With r²SCAN, we obtain for Ru4Al3Sn (Pmmm) a calculated band gap of 0.00 eV.
Calculations on ZnZrHf (No. 194) (using the HfZrAl cell parameters) with HSE06 yield a density of states within about 0.2 eV of the Fermi level of 1.064 states/eV per atom.
Calculations on ε-Ti2N (P42/mnm) (-3% biaxial strain in the (110) plane) with LDA yield a lowest optical phonon at the zone centre (negative if imaginary) of 46.91 cm⁻¹.
With r²SCAN, we obtain for L21 AlCo₂Ta ((001)-plane biaxial strain: -0.75%) a density of states within about 0.2 eV of the Fermi level of 0.206 states/eV per atom, a mean Fermi velocity of 4.920 10⁵ m/s, a spin polarisation near the Fermi level of 100 %, a largest spin moment on one atom of 1.162 μB, an energy relative to the unstrained cell of 1.552 meV/atom and a mean in-plane stress, positive in tension of -2.591 GPa. When unstrained AlCo2Ta (Fm-3m) is measured, the ordered moment is 0.75 μB (for Co).
With r²SCAN, we obtain for Ga₂AlZr₆N₃ (No. 12) a density of 6.462 g/cm³, a mean distance to the nearest neighbour of 2.434 Å, a lattice constant a of 5.635 Å, a lattice constant b of 9.751 Å, a lattice constant c of 7.313 Å and a β of the conventional cell of 104.8 °.
With r²SCAN, we obtain for cubic perovskite barium zirconate (under +1.5% shear between [110] and [001]) a lowest optical phonon at the zone centre (negative if imaginary) of 98.25 cm⁻¹, a mean electronic relative permittivity of 4.484 and a long-wavelength refractive index (mean over directions) of 2.118. Measurements on unstrained BaZrO3 (Pm-3m) find an electronic permittivity of 4.
Calculations on ZrHgTe2 (R-3m) with GGA-PBEsol yield a bulk modulus of 28 GPa.
Calculations on ZnTaZr (No. 74) with GGA-PBEsol yield a density of states within about 0.2 eV of the Fermi level of 1.003 states/eV per atom, a shear modulus (Hill average) of 61.64 GPa, a Young's modulus (Hill average) of 160.7 GPa, a Drude plasma energy (mean over directions) of 3.147 eV, a resistivity times mean free path, ρλ (mean over directions) of 15.36 10⁻¹⁶ Ω m² and a Poisson's ratio (Hill average) of 0.304.
Calculations on AlBeSiPN₂ (No. 9) with GW (G0W0@r2SCAN) yield a calculated band gap of 2.66 eV.
With r2SCAN-L, we obtain for Ta2Hf5 (I4/mmm) a volume of 21.3 Å³ per atom.
With vdW-DF2, we obtain for FeGa (Cmcm) (remark: not the ground state) a lowest optical phonon at the zone centre (negative if imaginary) of 68.56 cm⁻¹.
With GFN1-xTB (tight binding), we obtain for TiSi3C4 (R3m) (at 16 GPa) a calculated smallest direct gap of 1.042 eV.